formula, space group, system, functional, remark, result, expt.
A-type La2O3, -, -, WC, doubtful, m_e* 1.31 m0, -
Sn2Si, I4_1/amd, -, DFT (PBEsol), -, c33 103.5 GPa; c44 34.23 GPa; max. Γ phonon freq. (computed cell) 237.7 cm^-1; enthalpy of mixing ΔH_mix with respect to pure I41/amd tin and I41/amd silicon 98.36 meV per atom; Poisson's ratio (Hill) 0.269; isotropic aggregate V_P 4.216 km/s, -
BaCu2S2, I4/mmm, "(001) in-plane biaxial strain of +3%, no out-of-plane cell relaxation", DFT (PBEsol), doubtful, strain energy per atom 13.73 meV per atom; ⟨σ_∥⟩ (tension positive) 4.505 GPa, -
MgHgS2, P-4m2, -1% equibiaxial strain in (001), PET-OMat-S (machine-learned potential), -, volume per atom 24.8 Å3/atom, -
AlRhCu6, P-6m2, -, DFT (PBEsol), -, c33 307.6 GPa; c44 50.18 GPa; Poisson's ratio (Hill) 0.349; isotropic aggregate V_P 5.340 km/s; aggregate shear-wave velocity V_S 2.572 km/s; elastic-constant Debye temperature T_D 376.2 K, -
CdZnSe2, P-4m2, "[001] axis strained by -3%, remaining dimensions unchanged", PBE+D3, -, theoretical E_g 0.91 eV, "unstrained CdZnSe2 (alloy, F-43m): band gap = 2.1 eV (experimental value quoted from Adachi's 2009 compilation)"
CsIn, Fd-3m, -, LDA (VWN), doubtful, electronic density of states near the Fermi level (within about 0.2 eV) 0.214 states/eV per atom, -
BaZn, Pm-3m, -, BLYP, -, theoretical E_g 0.00 eV, -